- P2Sc3Se (Immm): r2SCAN+SOC atomic volume 19 Å³/atom
- AlMoNbTi (P4mm): LAK atomic volume 17 Å³/atom
- Cd2AgZn (P4mm): LDA atomic volume 17 Å³/atom
- α-quartz SiO2 (P3221): PET-OMat-S (machine-learned potential) atomic volume 13 Å³/atom; vs measured: volume 12.58 Å³/atom (298 K, diffraction)